Simulation summary

v2-sregTM gives Ba2RuGaO6 in Fm-3m (remark: not the ground state) an effective mass of electrons of 1.06 m_0.
r²SCAN gives ScYLa2O6 in P1 a calculated bandgap of 4.61 eV.
rVV10 gives CrCu2S4 in P-42m a calculated bandgap of 0.24 eV.
r²SCAN gives CsMg4P3 in P4/mmm a ρ of 2.664 g/cm^3, an average nearest-neighbor distance of 2.714 Å, an a of 4.365 Å, a cell length c of 10.57 Å and a mean Mg-site bond distance (CN = 9) of 2.896 Å.
SevenNet-l3i5 (machine-learned potential) predicts that Co3WTi4 in P4/mmm has a ΔH_f of -0.37 eV atom⁻¹.
GGA-PBEsol gives AgAu2TeSe3Cl in Cm (remark: doubtful) a one-third of the trace of the high-frequency dielectric tensor of 13.65 and an isotropically averaged refractive index n(λ → ∞) of 3.694.
PET-MAD-S 1.6 (machine-learned potential) predicts that PdRaF6 in R-3m has a Hill-averaged shear modulus G_H of 20.12 GPa, a VRH-averaged elastic modulus E of 53.94 GPa, a C11 of 85.44 GPa, a C12 of 41.39 GPa, a C13 of 33.32 GPa and a C33 of 122.8 GPa.
GGA-PBEsol predicts that HfZn2Sb in I-4m2 has a V/N of 17.8 Å^3/atom.
GGA-PBEsol gives ZnCu2GeSe2S2 in C2 a highest Γ-point phonon frequency of the simulation cell of 347.7 1/cm and a ΔH_mix relative to Cu2ZnGeSe4 (I-42m) and Cu2ZnGeS4 (I-42m) of 3.434 meV per atom.
HSE12 gives ordered Hf0.5Ti0.5Au in P4mm ((001) biaxial strain, ε = -1.5%) a calculated bandgap of 0.00 eV.
mBEEF gives Heusler AlCu2Ti an electronic density of states near the Fermi level (within about 0.2 eV) of 0.395 states/eV per atom and a mean magnitude of the group velocity on the Fermi surface of 5.404 10⁵ m/s.
PET-OMat-S (machine-learned potential) predicts that SnPt2Rh in P4/mmm (remark: without LO-TO splitting) has an ω_max(Γ) of 184 1/cm.
GGA-PBEsol predicts that HfSc2MgN4 in P2/m (+1% [100] uniaxial strain) has a wavenumber of the lowest-lying optical phonon at the Brillouin zone centre (negative if imaginary) of 125.9 1/cm.
PET-MAD-S 1.6+D3(BJ) (machine-learned potential) predicts that GaInAu2O4 in Pnnm has a Hill-averaged shear modulus G_H of 41.84 GPa, a VRH-averaged elastic modulus E of 115.0 GPa, a Voigt-Reuss-Hill Poisson ratio ν_VRH of 0.374, a polycrystalline longitudinal sound velocity of 4.533 km s⁻¹, a polycrystalline transverse sound velocity of 2.034 km s⁻¹ and a Θ_D (elastic) of 289.1 K.
r²SCAN predicts that WFeSr2O6 in Fm-3m has a magnetization M of 0.40 Bohr magnetons per atom.
GGA-PBEsol predicts that ordered Mg0.8Zn0.2Te in R3m has a V/N of 32.2 Å^3/atom.
HSE predicts that Be4Te3O in P-43m has a ΔH_f of -0.66 eV atom⁻¹.
r²SCAN predicts that RaNa4P2 in R-3m has a wavenumber of the lowest-lying optical phonon at the Brillouin zone centre (negative if imaginary) of 57.64 1/cm.
MS2 gives Li7Zn in Fm-3m a V/N of 17.6 Å^3/atom.
GFN1-xTB (tight binding) predicts that SiC in P-6m2 has a V/N of 16.0 Å^3/atom. When SiC (R3m) is measured, the volume is 10.33 Å³/atom (diffraction).
HSE predicts that Al2CuIr in Cmme has a calculated bandgap of 0.00 eV.
PBEsol+D3(BJ) predicts that Cd2BeTe3 in P3m1 ((0001) biaxial strain, ε = +2.4%) has an E(ε) − E(0) of 7.668 meV per atom and an average in-plane stress (tensile positive) of 1.819 GPa.
RPA@r²SCAN gives SnNi6Sb in P-6m2 a ΔH_f of -0.16 eV atom⁻¹.
GGA-PBEsol gives MgZn3Se2Te2 in Pm an effective mass of electrons of 0.11 m_0.
GGA-PBEsol predicts that C54 TiGe2 has a total EPC strength λ of 0.266 and an electronic mean free path ℓ at room temperature of 11.73 nm.
GGA-PBEsol gives α-ZnCl2 (remark: doubtful) an a of 5.592 Å and a cell length c of 9.949 Å. Experiment gives it a = 5.4, c = 10.35 Å (X-ray diffraction).
SCAN+rVV10 gives PtIrScZn in F-43m a ΔH_f of -0.87 eV atom⁻¹.
GGA-PBEsol predicts that CuPtLa2P2 in P-6m2 has a bulk resistivity × MFP, basal plane of 15.02 10⁻¹⁶ Ω m², a ρλ product along [001] of 27.57 10⁻¹⁶ Ω m², a Voigt-Reuss-Hill Poisson ratio ν_VRH of 0.308, a polycrystalline longitudinal sound velocity of 4.685 km s⁻¹, a polycrystalline transverse sound velocity of 2.466 km s⁻¹ and a Θ_D (elastic) of 301.5 K.
PBEsol+U predicts that TaLiF6 in C2/m has a one-third of the trace of the high-frequency dielectric tensor of 2.136 and an isotropically averaged refractive index n(λ → ∞) of 1.462.
MS1 gives AlYScMg in F-43m a ΔH_f of -0.30 eV atom⁻¹.
r²SCAN predicts that Ag2PtPdSr2Ge4 in C222 has an electronic density of states near the Fermi level (within about 0.4 eV) of 0.430 states/eV per atom, a highest Γ-point phonon frequency of the simulation cell of 201.2 1/cm and a ΔH_mix relative to SrPdAgGe2 (I-4m2) and SrPtAgGe2 (I-4m2) of -2.143 meV per atom.
GGA-PBEsol predicts that BiNa2Rb in Fm-3m has a ΔH_f of -0.38 eV atom⁻¹.